Computed values

orthorhombic C1 Ge2 Si5 [Pmm2] by HISS -> volume 17.7 A^3/atom
tetragonal Al1 Ti1 W1 [I4mm] by PBEsol -> volume 15.6 A^3/atom
tetragonal Ga1 In1 K2 S4 [I-4] by r2SCAN -> volume 27.1 A^3/atom
trigonal As2 In4 N1 P1 [P3m1], (10-10) in-plane biaxial strain of +1.5% by PBEsol -> volume 24.4 A^3/atom
rhombohedral Co1 Ga1 La2 O6 [R-3] by PET-OMat-S (machine-learned potential) -> volume 11.7 A^3/atom
WMoSiGe3 [Amm2] by r2SCAN -> volume 14.6 A^3/atom
tetragonal Fe1 P1 [I4_1md] by HSE06 (remark: doubtful) -> volume 12.0 A^3/atom; vs measured: Fe1 P1 (Pna21): volume = 11.65 Å³/atom (diffraction)
GaAl5As6 [Pmm2] by LDA -> volume 22.4 A^3/atom